Simulation summary

With GGA-PBEsol, we obtain for NiMoNb2Ti2 [P4mm] ((110) biaxial strain, ε = -1.5%) a density of states within about 0.2 eV of the Fermi level of 1.066 states/eV per atom, an energy relative to the unstrained cell of 3.657 meV/atom and a mean in-plane stress, positive in tension of -2.687 GPa.

Calculations on Pt2V2S6TeSe [Cm] with vdW-DF yield a density of states within about 0.4 eV of the Fermi level of 0.331 states/eV per atom, a spin polarisation near the Fermi level of 47.11 % and a largest spin moment on one atom of 1.098 μB.

With PET-OMat-S (machine-learned potential), we obtain for SrMnNiSi2 [C2] a lowest optical phonon at the zone centre (negative if imaginary) of 78.75 cm⁻¹.

With PET-MAD-S 1.6 (machine-learned potential), we obtain for LiLuH4 [I41/a] a formation energy of -0.5 eV per atom.

Calculations on Hf3Ta5 [P4/mmm] with PET-OMAD-S (machine-learned potential) yield a shear modulus (Hill average) of 23.00 GPa, a Young's modulus (Hill average) of 65.07 GPa, an elastic constant C11 of 144.5 GPa, an elastic constant C12 of 117.7 GPa, an elastic constant C13 of 118.1 GPa and an elastic constant C33 of 148.8 GPa.

With MS1, we obtain for CoFeTa2Zr2 [P42_12] a volume of 16 Å³ per atom.

Calculations on Sb2Ga3P4As [R3m] with rSCAN (remark: doubtful: it includes the strain energy of another functional's geometry) yield a formation energy of -0.1 eV per atom.

With r²SCAN, we obtain for PbN3Br [P21/m] a median energy of the optical transitions of 5.494 eV.

With HISS+SOC, we obtain for SnGaYSi [P4/mmm] (constrained to the YGaSiGe lattice) a calculated band gap of 0.0 eV.

Calculations on WAl5 [R32] with rev-vdW-DF2 yield a calculated band gap of 0.0 eV.

With r²SCAN, we obtain for NiSc3 [Cmcm] ((001) biaxial strain, ε = -4.5%) a longest distance from Sc to its first shell of neighbours of 2.577 Å and a strain normal to the (001) plane of 4.427 %.

Calculations on AgPd7 [Fm-3m] with PET-OMAD-S (machine-learned potential) yield a volume of 15 Å³ per atom.

Calculations on Ti3Nb2ZrGe2Si [Amm2] ((010) biaxial strain, ε = +2.4%) with SCAN yield a density of states within about 0.2 eV of the Fermi level of 0.331 states/eV per atom.

Calculations on GaCd2CuS4 [I-42m] with GLLB-SC yield an electron effective mass of 0.17 electron masses.

With GGA-PBEsol, we obtain for ZnHgMg3S5 [R3m] a volume of 22 Å³ per atom.

Calculations on MnMoBr5 [C2/c] with vdW-DF-C09 (remark: doubtful: it includes the strain energy of another functional's geometry) yield a formation energy of -0.9 eV per atom.

Calculations on Ga2Li2SiS6 [Cc] with GGA-PBEsol yield a formation energy of -0.9 eV per atom.

With r²SCAN, we obtain for BeCd7S7Se [R3m] a density of 4.668 g/cm³, a mean distance to the nearest neighbour of 2.467 Å, a lattice constant a of 4.092 Å, a lattice constant c of 80.88 Å and a mean distance from the Be site to its 4 nearest neighbours of 2.352 Å.

With r²SCAN, we obtain for M-carbon (C) [C2/m] a density of 3.374 g/cm³, a mean distance to the nearest neighbour of 1.520 Å, a lattice constant a of 9.163 Å, a lattice constant b of 2.516 Å, a lattice constant c of 4.134 Å and a β of the conventional cell of 97.02 °. Experiment gives C (lonsdaleite (hexagonal diamond), P63/mmc) a density of 3.51 g/cm³ (calculated density).

Calculations on Th3P4-type La3Te4 with HSE12 yield a density of states within about 0.4 eV of the Fermi level of 0.598 states/eV per atom.

With r2SCAN+D3(BJ), we obtain for laitakarite (Bi4Se3) [R-3m] ((10-10) biaxial strain, ε = +2%) a volume of 31 Å³ per atom. In experiments on unstrained Bi4Se3 (R-3m), the volume is 30.08 Å³/atom (diffraction).

With GGA-PBEsol, we obtain for Ni3Pt [I4/mmm] a transverse speed of sound in a polycrystal of 2.805 km/s and an elastic Debye temperature of 411.9 K.

Calculations on NiPtCo3Cu5 [P4mm] with GGA-PBEsol (remark: doubtful) yield a magnetic moment of 0.5 μB per atom.

Calculations on K3SbO4 [P-43n] ((001) biaxial strain, ε = -1.5%) with HSE06 yield a calculated band gap of 4.4 eV.

Calculations on CdAsP [I2_12_12_1] with PET-OMat-S (machine-learned potential) yield a formation energy of -0.1 eV per atom.

Calculations on 6H-carborundum ([11-20], [1-100] shear strain component = +5.4%) with LDA yield a calculated band gap of 1.5 eV. As measured, unstrained SiC (6H, P63mc) has a band gap of 2.86 eV (298 K, indirect).

Calculations on Ca4MgCdP2As2 [Cm] (+0.5% biaxial strain in the (001) plane) with GGA-PBEsol yield a calculated smallest direct gap of 1.367 eV.

Calculations on In3GaN3As [P3m1] with SCAN+rVV10 yield a formation energy of 0.0 eV per atom.

With MS-PBEl, we obtain for TaHf3S5Te3 [P3m1] a calculated band gap of 0.0 eV.

With SevenNet-l3i5 (machine-learned potential), we obtain for Pb2Ga2O5 [Immm] a lowest optical phonon at the zone centre (negative if imaginary) of -83.46 cm⁻¹.

Calculations on Pb3Ru4Mn [I4/mmm] ((001) biaxial strain, ε = +1.6%) with GGA-PBEsol yield a volume of 17 Å³ per atom.

Calculations on SnAg6 [R-3m] with HSE06 (remark: doubtful: it includes the strain energy of another functional's geometry) yield a formation energy of 0.0 eV per atom.